* cubic SrLaFe₂O₆ in #225: PBEsol density of states N(E) averaged over approximately E_F ± 0.4 eV 0.364 states/eV per atom, spin polarisation of the electronic states near the Fermi level -54.40 %, polycrystalline shear modulus in the Voigt-Reuss-Hill approximation 100.4 GPa, E_VRH 254.5 GPa, maximum phonon frequency at Γ (simulation cell) 594.2 1/cm, max. atomic spin moment m_s 2.598 μ_B
* tetragonal CuAgGa₂Se₄ in #82: r2SCAN bulk modulus B 64 GPa
* trigonal Ga₆Se₅S in #156, +1.6% uniaxial strain parallel to [1-100]: PET-OMAD-S+D3(BJ) (machine-learned potential) E(ε) − E(0) 1.589 meV/atom, stress along the uniaxial loading direction (positive for tension) 1.389 GPa
* rhombohedral SrPdF₆ in #166: r2SCAN (remark: doubtful) hole conductivity effective mass (directional harmonic mean) 4.506 m0
* tetragonal Ga₄AlSb₅ in #82: PBEsol V/N 29 Å³/atom
* tetragonal Li₂MgH₄ in #139: PBEsol ΔH_f -0.2 eV/atom
* HfTiAu2 in P4mm, at 7.5 GPa: r2SCAN+SOC V/N 17 Å³/atom
* tetragonal CCl₄ in #121: SevenNet-l3i5+D3(BJ) (machine-learned potential) ΔH_f -0.3 eV/atom
* cubic Mg₆In₂N in #225: PBEsol (remark: without LO-TO splitting) top zone-centre optical mode 433 1/cm
* LaYPd2 in Pm: HSE06 V/N 24 Å³/atom
* cubic MgZnGe in #216: HSE06 theoretical band gap E_g 0.0 eV
* cubic IrGe in #198: HSE06 lowest optical phonon frequency at Γ (imaginary shown as negative) 98.08 1/cm
* SrLa2S2F4 in I4/mmm, -1% biaxial strain in the (001) plane: r2SCAN theoretical band gap E_g 2.2 eV
* rhombohedral SbGaF₆ in #148: EV93 (remark: doubtful) effective mass of electrons 0.87 m0
* HfTiBS in R3m: HSE06 theoretical band gap E_g 0.0 eV
* monoclinic SrC₂ in #12: PBEsol V/N 19 Å³/atom [measured: SrC2 (I4/mmm): volume = 19.09 Å³/atom (diffraction)]
* tetragonal Zn₂Pb₃Te₅ in #119, fixed Zn₂Hg₃Te₅ cell: PET-OMAD-S+D3(BJ) (machine-learned potential) (remark: without LO-TO splitting) top zone-centre optical mode 253 1/cm
* MgScCu2 in Fm-3m, +2% biaxial strain in the (111) plane: SevenNet-l3i5 (machine-learned potential) (remark: without LO-TO splitting) top zone-centre optical mode 253 1/cm
* monoclinic Mg₂BeS₃ in #9: HSE06 ΔH_f -1.4 eV/atom
* tetragonal SnPb₂CGe₂ in #119, [001]–[110] shear strain: +5.4%: r2SCAN density of states N(E) averaged over approximately E_F ± 0.2 eV 0.239 states/eV per atom, E(ε) − E(0) 8.683 meV/atom, tangential stress 1.943 GPa
* chalcopyrite BeSiN₂, at a pressure of 10 GPa: DSH theoretical minimum direct band gap 5.730 eV
* orthorhombic Au₂CdSiSe₂Te₂ in #42: PBEsol (remark: without LO-TO splitting) top zone-centre optical mode 349 1/cm
* monoclinic In₅Al₃N₈ in #8: r2SCAN theoretical band gap E_g 0.9 eV
* cubic RbCs₂P in #225: DD-r2SCANH theoretical minimum direct band gap 2.124 eV
* orthorhombic CsRbLi₂Zn₂O₄ in #21: SevenNet-l3i5+D3(BJ) (machine-learned potential) bulk modulus B 54 GPa
* cubic Mn₂OsSn in #216: LDA (remark: doubtful) total magnetic moment per atom 0.5 μB/atom
* tetragonal TiTaSb in #139, [001]–[110] shear strain: +3.6%: HSE06 theoretical band gap E_g 0.0 eV
* Rb2HgSnTe4 in I-42m: PBEsol cell parameter a 8.748 Å, unit-cell edge length c 7.363 Å, volumetric mass density 5.898 g cm⁻³, average nearest-neighbor distance ⟨d_NN⟩ 3.021 Å [measured: a = 8.766, c = 7.353 Å (100 K, diffraction)]
* tetragonal Mo₅CuAl₂ in #115: PBEsol V/N 15 Å³/atom
* hexagonal Rb₂NaP in #194: PET-OMAD-S (machine-learned potential) elastic stiffness coefficient c44 9.97 GPa, isotropic Poisson ratio (VRH) 0.257, isotropic aggregate V_P 3.099 km s⁻¹, polycrystalline transverse sound velocity 1.772 km s⁻¹, Debye temperature (elastic) 182.6 K
* orthorhombic Ge₃Si in #51, -1.5% (010) biaxial strain: r2SCAN cell parameter a 3.910 Å, lattice parameter b 3.997 Å, unit-cell edge length c 11.02 Å, volumetric mass density 4.743 g cm⁻³, average nearest-neighbor distance ⟨d_NN⟩ 2.395 Å, smallest first-neighbour distance of silicon 2.382 Å
* tetragonal Ca₅Mg in #123: r2SCAN c-axis resistivity–mean free path product 16.87 10⁻¹⁶ Ω m²